First-principles data

| Crystal | Symmetry | System | Theory | Result | experiment |
|---|---|---|---|---|---|
| hexagonal Mg-Pt compound MgPt | P-6m2 | - | PET-OMAD-S (machine-learned potential) | VRH shear modulus G 26.49 GPa; Young's modulus (Voigt–Reuss–Hill average) 74.02 GPa; second-order elastic constant C11 128.4 GPa; second-order elastic constant C12 102.3 GPa; second-order elastic constant C13 115.0 GPa; second-order elastic constant C33 201.8 GPa | - |
| orthorhombic Ag-Cu-Al compound AgCuAl₂ | Pmm2 | - | MACE-MPA-0 (machine-learned potential) | VRH shear modulus G 34.87 GPa; Young's modulus (Voigt–Reuss–Hill average) 93.53 GPa; isotropic Poisson ratio (VRH) 0.341; longitudinal sound velocity vl (polycrystalline) 4.832 km/s; aggregate shear-wave velocity VS 2.372 km/s; θD from elastic constants 320.9 K | - |
| fluorite-type strontium dichloride | Fm-3m | 0.5 GPa | PET-OMAD-S (machine-learned potential) | VRH shear modulus G 15.06 GPa; Young's modulus (Voigt–Reuss–Hill average) 39.92 GPa; second-order elastic constant C11 73.14 GPa; second-order elastic constant C12 20.70 GPa; second-order elastic constant C44 10.20 GPa; isotropic Poisson ratio (VRH) 0.326 | SrCl2 (Fm-3m) at ambient pressure: C12 = 16.4 GPa, C44 = 9.72 GPa (195 K, ultrasonic pulse echo); SrCl2 (fluorite, Fm-3m) at ambient pressure: shear modulus = 16.1 GPa, C11 = 68 GPa (single crystal, 300 K, ultrasonic), Poisson's ratio = 0.313 (single crystal, 300 K, isotropic Hill average from single-crystal elastic constants, ultrasonic pulse) |
| orthorhombic FeSSe | P2₁2₁2 | superlattice, 2/2 stacking | PET-OMat-S (machine-learned potential) | VRH shear modulus G 101.7 GPa; Young's modulus (Voigt–Reuss–Hill average) 241.1 GPa; isotropic Poisson ratio (VRH) 0.185; longitudinal sound velocity vl (polycrystalline) 6.575 km/s; aggregate shear-wave velocity VS 4.085 km/s; θD from elastic constants 541.7 K | - |